Crystal & Space group & Case & Method & Remark & Result & expt. \\
\hline
Sr2AlAsO6 & Fm-3m & +2% uniaxial strain along [111] & HSE06 hybrid DFT & - & calculated min. direct gap 3.094 eV & - \\
Ta$_2$CrIr & P4/mmm, tetragonal & -3.6% biaxial strain parallel to (001), zero out-of-plane strain & r2SCAN meta-GGA & - & lowest optical phonon frequency at Γ (imaginary shown as negative) 122.7 cm^-1 & - \\
Ti$_5$WSb$_2$ & P$\bar{4}$m2, tetragonal & - & PET-OMat-S (machine-learned potential) & - & bulk modulus B$_0$ 130 GPa & - \\
MgHfIrGa & F$\bar{4}$3m, cubic & - & DFT-LDA & - & DOS near E$_F$ (about ±0.2 eV) 0.397 states/eV per atom; average v$_F$ 4.524 10⁵ m/s & - \\
B3As2Sb & I-4m2 & +6.75% shear strain between [001] and [110] & r2SCAN meta-GGA & - & calculated electronic band gap 0.45 eV & - \\
ZrAuCu$_2$ & Pmm2, orthorhombic & - & PET-MAD-S 1.6 (machine-learned potential) & doubtful: it relaxed to a cell whose proportions differ from the given one's by over 8% & volume per atom 15.8 Å³/atom & - \\
NiAs-type SnCu & - & -1% equibiaxial strain in (0001) & HISS & without LO-TO splitting & top zone-centre optical mode 229 cm^-1 & - \\
Hf$_2$Co & P$\bar{3}$m1, trigonal & - & HSE06 hybrid DFT & doubtful; without LO-TO splitting & top zone-centre optical mode 176 cm^-1 & - \\
TaNbPt2S6Se2 & Cm & -3% biaxial strain in the (001) plane & GFN1-xTB (tight binding) & - & DOS near E$_F$ (about ±0.4 eV) 0.503 states/eV per atom; strain energy 9.570 meV/atom; avg. in-plane stress (+ = tension) -3.234 GPa & - \\
Nb$_4$B$_2$SnAs & P$\bar{6}$m2, hexagonal & - & WC & - & volume per atom 15.4 Å³/atom & - \\
A15 Ta$_3$Au & - & [001] axis strained uniaxially by -0.5% & HSE12s & - & calculated electronic band gap 0.00 eV & unstrained Ta3Au (A15, Pm-3n): band gap 0 eV (a metal, no gap) \\
rhombohedral LaFeO$_3$ & - & -2.4% equibiaxial strain in (0001) & BEEF-vdW & doubtful & strain energy 11.04 meV/atom; avg. in-plane stress (+ = tension) -6.407 GPa & - \\
La2Pd2ZnHgGa4 & C222 & - & BEEF-vdW & - & E$_f$ -0.57 eV atom⁻¹ & - \\
NbO & Pm$\bar{3}$m, cubic & external pressure of 10 GPa & PBEsol+DMFT & - & largest persistent d-electron local moment in the paramagnet 0.092 Bohr magnetons; highest instantaneous on-site magnetic moment of the d electrons 1.578 Bohr magnetons; quasiparticle mass enhancement factor m*/m$_b$ 1.122 & - \\
ordered Sn$_{0.5}$Ge$_{0.5}$ & C2/m, monoclinic & external pressure of 2 GPa & DFT (PBEsol) & - & volume per atom 27.5 Å³/atom & - \\
ZrNb2ReS8 & P3m1 & -0.8% biaxial strain in the (0001) plane & rVV10 & without LO-TO splitting & top zone-centre optical mode 381 cm^-1 & - \\
AlPOSe$_3$ & P1, triclinic & - & r2SCAN meta-GGA & - & directionally averaged hole effective mass (harmonic mean) 1.189 m₀ & - \\
Zr$_2$TaNb$_5$O$_{12}$ & P1, triclinic & - & DFT (PBEsol) & doubtful & direction-averaged optical dielectric constant 7.341; mean long-wavelength refractive index 2.709 & - \\
PF5 & P63/mmc & at 0.5 GPa & r2SCAN+D3(BJ) & without LO-TO splitting & top zone-centre optical mode 1004 cm^-1 & - \\
chalcopyrite GaAs$_{0.5}$P$_{0.5}$ & - & - & r2SCAN meta-GGA & - & density ρ 4.749 g/cc; ⟨d$_{NN}$⟩ 2.387 Å; a-axis lattice constant 5.558 Å; unit cell dimension c 11.11 Å; average distance between P and its 4 nearest neighbours 2.368 Å & - \\
Al$_4$CO$_4$ & Cmc2$_1$, orthorhombic & [010] axis strained uniaxially by -2% & r2SCAN meta-GGA & - & lowest optical phonon frequency at Γ (imaginary shown as negative) 160.8 cm^-1; direction-averaged optical dielectric constant 3.156; mean long-wavelength refractive index 1.777 & unstrained Al4CO4 (orthorhombic): refractive index 2.01 (at 589 nm, greatest principal value) \\
LiZrRuBi & F$\bar{4}$3m, cubic & - & DFT (PBEsol) & - & electron effective mass 0.34 m₀ & - \\
BeCd3S4 & P-43m & on the lattice of BeZn3S4 & HSE06 hybrid DFT & - & calculated min. direct gap 3.463 eV & - \\
Ti$_2$YS & R3m, rhombohedral & - & DFT (PBEsol) & - & volume per atom 19.7 Å³/atom & - \\
Pb$_3$HgSn$_2$S$_6$ & C2/m, monoclinic & - & r2SCAN meta-GGA & doubtful & electron effective mass 0.19 m₀ & - \\
TiCoGe & P$\bar{6}$2m, hexagonal & +3.6% equibiaxial strain in (0001) & DFT (PBEsol) & without LO-TO splitting & top zone-centre optical mode 305 cm^-1 & - \\
BeZn$_2$CdTe$_4$ & P$\bar{4}$2m, tetragonal & - & HSE06 hybrid DFT & - & calculated electronic band gap 2.24 eV & - \\
C40 VSi2 & P6222 & - & MACE-MPA-0 (machine-learned potential) & - & volume per atom 12.6 Å³/atom & volume 12.82 Å³/atom (diffraction) \\
Sn3Si2Ge & Cm & - & HSE06 hybrid DFT & - & volume per atom 27.5 Å³/atom & - \\
Te$_2$O$_3$F$_2$ & P$\bar{1}$, triclinic & - & r2SCAN+D3(BJ) & - & volume per atom 14.4 Å³/atom & - \\
ScTl2InCl6 & R3 & +3% uniaxial strain along [1-100] & rev-vdW-DF2 & - & calculated min. direct gap 2.645 eV & - \\
AuPbAs & R3m, rhombohedral & - & HLE16 & doubtful & direction-averaged optical dielectric constant 12.92; mean long-wavelength refractive index 3.595 & - \\